[PET-OMat-S (machine-learned potential)] ZnMgCl4, two-dimensional crystal: average two-dimensional elastic modulus E_2D = 33.16 N/m
[PET-OMAD-S (machine-learned potential)] YGa5N6 [P2/m]: lowest zone-centre optic mode frequency (negative when imaginary) = -53.49 1/cm
[GGA-PBEsol] YAgRb2Cl6 [Fm-3m, #225]: calculated energy band gap = 3.52 eV
[HSE06] HfMoZrTiO8 [P2]: magnetization M = 0.17 Bohr magnetons per atom
[GGA-PBEsol] PtPdSi2 [Pmn21], +3% uniaxial strain along [010]: calculated energy band gap = 0.00 eV
[GGA-PBEsol] Hg2SSe [P3m1, #156], +1% strain applied along the [0001] axis: a = 4.238 angstrom, c lattice constant = 7.032 angstrom, density = 7.775 g/cm3, mean nearest-neighbour distance = 2.581 angstrom, smallest first-neighbour distance of selenium = 2.643 angstrom, maximum first-shell Se–neighbour separation r_max = 2.674 angstrom
[GGA-PBE] MoCoS2Se2, two-dimensional crystal, -1.5% in-plane uniaxial strain perpendicular to the shortest lattice vector: in-plane strain perpendicular to the loading direction = 0.775 %
[PBE+D3(BJ)] ZrSeTe [P3m1, #156]: density = 6.230 g/cm3, mean nearest-neighbour distance = 2.750 angstrom, a = 3.800 angstrom, c lattice constant = 6.346 angstrom, ⟨d_NN⟩ (Zr site, 6-fold coordination) = 2.789 angstrom
[WC] cubic perovskite CuLaO3, starting from the Pm-3m structure (remark: doubtful: it includes the strain energy of another functional's geometry): formation energy from the elements = -2.07 eV atom⁻¹
[GGA-PBEsol] Ga2MoB2 [Imm2, #44], lattice fixed to that of MoAl2B2: mean nearest-neighbour distance = 2.035 angstrom, ⟨d_NN⟩ (Ga site, 7-fold coordination) = 2.438 angstrom
[LAK] La2Co2I [P-6m2]: DOS near E_F (about ±0.2 eV) = 0.665 states/eV per atom
[GGA-PBE] Sn [Pm-3m]: DOS near E_F (about ±0.2 eV) = 0.593 states/eV per atom, Fermi-surface average of v_F = 13.01 10⁵ m/s
[MACE-MPA-0+D3(BJ) (machine-learned potential)] PtSSe [P63mc, #186]: relative energy vs. the P3m1 ordering with 25% heteroatomic pairs = -8.524 meV/atom
[MACE-MPA-0 (machine-learned potential)] Na2SnCSiO7 [P21/m]: average volume per atom = 13.9 Å^3/atom
[GGA-PBEsol] Ta2HfC3 [P-3m1, #164], -1.5% strain applied along the [1-100] axis: calculated energy band gap = 0.00 eV
[Tersoff (force field)] Ge5Si3 [P3m1, #156], -2.4% strain applied along the [11-20] axis: lowest zone-centre optic mode frequency (negative when imaginary) = 78.80 1/cm
[GFN1-xTB (tight binding)] Ga2AlIn3N6 [P31m, #157], +3% strain applied along the [0001] axis: E_strained − E_unstrained = 5.371 meV/atom, uniaxial stress σ (positive in tension) = 3.859 GPa
[PET-OMat-S (machine-learned potential)] Ca10As5ClBr4 [R-3m] (remark: without LO-TO splitting): maximum zone-center phonon frequency (no LO-TO splitting) = 233 1/cm
[rVV10] B2 GaRu [Pm-3m, #221], lattice fixed to that of RuAl: calculated energy band gap = 0.00 eV
[GGA-PBEsol] TiPbBa2O6 [Pmm2, #25] (remark: doubtful): hole effective mass (harmonic mean over directions) = 2.174 m₀
[PBE+D3(BJ)] Ga2TeSe [R3m], +1.5% uniaxial strain along [1-100]: average volume per atom = 27.4 Å^3/atom
[PBE+D3(BJ)] B6N5Sb [Cm, #8]: DOS near E_F (about ±0.4 eV) = 0.076 states/eV per atom
[GGA-PBEsol] Sn2Pb2TeSSe2 [P4/mmm, #123], -0.75% biaxial strain parallel to (100): average volume per atom = 27.8 Å^3/atom
[GGA-PBEsol] RuNiGa2 [P4/mmm] (remark: doubtful: it includes the strain energy of another functional's geometry): formation energy from the elements = -0.38 eV atom⁻¹
[HSE06@PBE] 2H-SiC [P63mc]: calculated energy band gap = 3.20 eV; vs expt.: band gap = 3.33 eV (optical)
[MACE-MPA-0 (machine-learned potential)] NbAlLu4O10 [Cc, #9], +4.5% biaxial strain parallel to (001): E_strained − E_unstrained = 28.67 meV/atom, average in-plane stress (tensile positive) = 5.730 GPa
[MACE-MPA-0 (machine-learned potential)] TlGaIn2Te6 [P-6m2, #187]: average volume per atom = 35.5 Å^3/atom
[r²SCAN] VTlMgO4 [Pnma, #62]: magnetization M = 0.00 Bohr magnetons per atom
[LDA] t-Te: K_0 = 40 GPa; vs expt.: bulk modulus = 23.02 GPa (hexagonal)
[LDA] In2Ba3O6 [I4/mmm, #139], -1.6% biaxial strain parallel to (100): hole effective mass (harmonic mean over directions) = 1.014 m₀
[PET-OMAD-S (machine-learned potential)] Al7Ni [I4/mmm, #139], +3.6% biaxial strain parallel to (001): lowest zone-centre optic mode frequency (negative when imaginary) = 20.02 1/cm
[r2SCAN+rVV10] Mo2SSe3 [Pmn21, #31]: calculated energy band gap = 0.91 eV